compound & symmetry & system & experimental value & method & result \\
\hline
FeRu4AlB2 & P-6m2 & - & - & r²SCAN & density 8.93 g/cm³; energy above competing phases 161 meV/atom; cohesive energy 5.94 eV/atom; states at Fermi level 0.48 per eV per atom \\
tetragonal Mn5FeGe2 & P-4m2 & (112) facet & - & r²SCAN & surface energy 1.4 J/m² \\
triclinic Cs4Ag2VPS8 & P1 & - & - & r²SCAN & bulk modulus 15 GPa \\
cubic Ba3Mo2As4 & F-43m & - & - & r²SCAN & energy of formation -0.8 eV per atom \\
orthorhombic CuAu2O4 & Fddd & - & - & r²SCAN & volume 13 Å³ per atom \\
cubic Mn5GaSe8 & F-43m & - & - & r²SCAN & density 5.22 g/cm³; energy above competing phases 32 meV/atom; cohesive energy 3.59 eV/atom; states at Fermi level 0.32 per eV per atom \\
orthorhombic CoPd17Si9 & Amm2 & - & - & r²SCAN & bulk modulus 188 GPa \\
rhombohedral sodium tin tribromide (NaSnBr3) & R3c & - & - & r2SCAN+rVV10 & net moment 0.0 μB per atom \\
rhombohedral ZnWSiN4 & R3 & - & - & r²SCAN & volume 13 Å³ per atom \\
orthorhombic trilithium vanadate (Li3VO4) & Pmn21 & - & optical gap = 3.87 eV (single crystal, UV-visible transmission edge) & DD-r2SCANH & calculated band gap 7.5 eV \\
cubic titanium(II) oxide (TiO) & Pm-3m & - & - & r2SCAN+U & net moment 0.1 μB per atom \\
tetragonal MgVO2 & I41/amd & - & - & r2SCAN+U & net moment 0.0 μB per atom \\
hexagonal Sc2Be3C3 & P63/mmc & (0001) facet & - & r²SCAN & surface energy 1.8 J/m² \\
tetragonal Pd2PtHg5Te & P-4m2 & - & - & r2SCAN+rVV10 & net moment 0.0 μB per atom \\
trigonal MoP2S2 & P3m1 & - & - & r2SCAN+rVV10 & energy of formation -0.6 eV per atom \\
monoclinic ordered Hg0.2Zn0.8Se & C2 & (301) facet & - & r2SCAN+rVV10 & ionization potential 5.9 eV \\
orthorhombic ScIrB2 & Pnma & ISPIN = 1 & - & r²SCAN & energy of formation -0.7 eV per atom \\
monoclinic Ir2OS3 & Cm & - & - & r2SCAN+rVV10 & volume 16 Å³ per atom \\
orthorhombic FeSnAs & Pmmn & - & - & r2SCAN+rVV10 & net moment 0.8 μB per atom \\
triclinic Ti2FeCoSi & P1 & - & - & r²SCAN & density 6.05 g/cm³; energy above competing phases 96 meV/atom; cohesive energy 5.17 eV/atom; states at Fermi level 0.73 per eV per atom \\
monoclinic YGaMoO6 & P21 & - & - & r²SCAN & calculated band gap 3.0 eV \\
rhombohedral ordered Hf0.5Ti0.5Mn2 & R3m & - & - & r²SCAN & energy of formation -0.1 eV per atom \\
triclinic YRhB2O6 & P-1 & - & - & r²SCAN & net moment 0.0 μB per atom \\
trigonal NiCo3S4 & P-3m1 & - & - & r2SCAN+rVV10 & energy of formation -0.5 eV per atom \\